* ordered Zr0.25Ti0.75O2 in C222, orthorhombic, neutral oxygen vacancy (V_O) (site 1 of 3), 36-atom cell: PBEsol (remark: doubtful: the moment doesn't fit the electron count, so bands are partly filled on this k-mesh) net μ_spin per cell 1.334 μ_B, maximum local spin moment 0.225 μ_B
* ordered YSc0.5In0.5Al4N6 in Cm, monoclinic: PBE (remark: doubtful: it includes the strain energy of another functional's geometry) alloy formation enthalpy from the Cm parent compounds YScAl4N6 and YInAl4N6 -1.531 meV atom⁻¹
* ZrTi2N3 (010) in Immm, orthorhombic, 8.8 Å film: PET-OMAD-S (machine-learned potential) specific surface energy 1.31 J/m²
* Sc3CuS3TeSe in P-6, hexagonal: HSEsol computed energy gap 1.76 eV
* KLaHfTiO6 in F-43m, cubic: GW (G0W0@PBEsol) computed energy gap 3.78 eV
* rutile GeO2 (100), 11.1 Å film: HSE03 computed energy gap 3.66 eV; vs lab value: bulk GeO2 (rutile, P42/mnm): band gap = 4.68 eV (10 K, optical absorption)
* Ru6Ga5Al in Pmmm, orthorhombic: BLYP D(E) averaged from about 0.4 eV below to about 0.4 eV above EF 0.796 states/eV per atom
* PbO in P4/nmm, tetragonal, nanosheet, 4 layers: RPBE computed smallest direct gap 2.096 eV; vs lab value: bulk PbO (P4/nmm): smallest direct gap = 2.84 eV (300 K, optical absorption)
* SnGeSeTe in R3m, (11-20) surface, 4.2 Å film: PBEsol E_vac − E_VBM 4.72 eV
* SiGeC2 in P-4m2: GFN1-xTB (tight binding) average volume per atom 11.8 Å³ per atom
* ordered Al0.75In0.25 in Pm-3m, cubic: MACE-MPA-0 (machine-learned potential) average volume per atom 18.8 Å³ per atom
* RhPt in P4/mmm, (101) surface, 6.8 Å film: LDA D(E) averaged from about 0.2 eV below to about 0.2 eV above EF 2.230 states/eV per atom
* ordered Sc0.25In0.25Al0.5N in P2/m, monoclinic, neutral nitrogen vacancy (V_N) (next to 3 Al, 2 In and 1 Sc), 32-atom cell, from the pure elements: PBE (remark: doubtful: it includes the strain energy of another functional's geometry) defect formation energy 3.08 eV
* K3Ta2NbO9 in P4/mmm, neutral Nb-on-Ta antisite, 30-atom cell, from the pure elements: PBE (remark: doubtful: it includes the strain energy of another functional's geometry) defect formation energy 0.77 eV
* ordered MoS0.75Se0.75Te0.5 in Pm, monoclinic, neutral selenium vacancy (V_Se) (site 1 of 3), 24-atom cell: PBE+D3(BJ) avg. 1NN radial relaxation around the defect (+ outward, − inward) -0.031 Å, largest atomic shift in the host crystal 0.093 Å
* LiCo2O4 in P2/m, monoclinic: vdW-DF2 maximum local spin moment 0.465 μ_B
* W4Mo2Ir3Ag3 in Pm, monoclinic, neutral silver antisite on the iridium site (Ag_Ir) (next to 2 Ag, 2 Ir, 4 Mo and 4 W), 24-atom cell, from the pure elements: r2SCAN defect formation energy 2.02 eV
* wurtzite InAs (10-10) in P63mc, hexagonal, 7.5 Å film: PBEsol E_vac − E_VBM 4.93 eV; vs lab value: InAs (F-43m): ionisation energy = 5.31 eV (photothreshold)
* ordered Ti0.5Zr0.5Sn0.5Si0.5O4 in P-1, triclinic: MACE-MPA-0 (machine-learned potential) (remark: doubtful: the cell and its end members may not have kept one structure) alloy formation enthalpy from the C2/m parent compounds TiSn2SiO8 and TiZr2SiO8 18.35 meV atom⁻¹
* MoGeSi (110) in I4mm, tetragonal, 4.6 Å film: PBEsol D(E) averaged from about 0.2 eV below to about 0.2 eV above EF 0.749 states/eV per atom
* RhAl3 in Pm-3m, (111) surface, 11.1 Å film: PBE D(E) averaged from about 0.2 eV below to about 0.2 eV above EF 0.320 states/eV per atom
* ZrNCl in R-3m, sheet, 1 layer: LDA E_vac − E_CBM 5.05 eV
* rock-salt CaSe (001), 17.9 Å film: RPBE E_vac − E_CBM 2.18 eV; vs lab value: CaSe (Fm-3m): electron affinity = 2.32 eV (temperature dependence of conductivity and thermionic emission)
* RuPd3 in Pm-3m, cubic: PBEsol D(E) averaged from about 0.4 eV below to about 0.4 eV above EF 1.524 states/eV per atom, Hill-averaged shear modulus GH 99.39 GPa, Young's modulus E in the Hill approximation 261.8 GPa, maximum zone-centre vibrational frequency of the computational cell 228.9 cm⁻¹, Drude plasma energy ħω_p averaged over directions 7.399 eV, ⟨ρλ⟩ (orientational average) 4.401 10⁻¹⁶ Ω m²